| Crystal | Space group | System | Functional | Remark | Calculated E_gap [eV] | measured |
|---|---|---|---|---|---|---|
| YAB (Al3YB4O12) | #155 | at a pressure of 4 GPa | HSE | - | 7.5 | Al3YB4O12 (R32) at ambient pressure: optical gap = 7.5 eV (ultraviolet transmission cutoff) |
| Al5Ru2Ti | #8 | - | GGA-PBEsol | - | 0.0 | - |
| MgS2 | #166 | - | HSE | - | 2.1 | - |
| Zr2Hf2Se7Te | #6 | - | HSE06+D3(BJ) | - | 0.4 | - |
| PbMgSeTe | #25 | - | HSE06@PBE | - | 0.4 | - |
| SnBa6O8 | #225 | at the lattice parameters of Sr6SnO8 | HSE | - | 2.8 | - |
| CrLiKO4 | #82 | - | HSE | - | 4.6 | - |
| Al3Fe2RhTa3 | #189 | at the lattice parameters of Hf3RhFe2Al3 | GGA-PBEsol | - | 0.0 | - |
| C4H8N2Se4 | #12 | - | r²SCAN | - | 0.2 | - |
| CoAu5 | #65 | ferromagnetic | LDA | - | 0.0 | - |
| Ta6Te3S | #38 | at a pressure of 4 GPa | MGGAC | - | 0.0 | - |
| S | #154 | - | RS-DDH | - | 3.8 | S (Fddd): band gap = 2.5 eV |
| Pt7CoSi2 | #139 | - | PBEsol+DMFT | - | 0.0 | - |
| Cd5S3Te2 | #44 | -0.75% (010) biaxial strain | LDA | doubtful: the gap is so narrow that the bands may be crossed or inverted | 0.1 | CdS0.6Te0.4 (alloy): optical gap = 1.54 eV (film, direct allowed transition, Tauc plot) |
| FeO | #139 | at the lattice parameters of FeN | HSE03 | - | 0.0 | - |
| PtBaTeS6 | #163 | - | SCAN0 | - | 2.4 | - |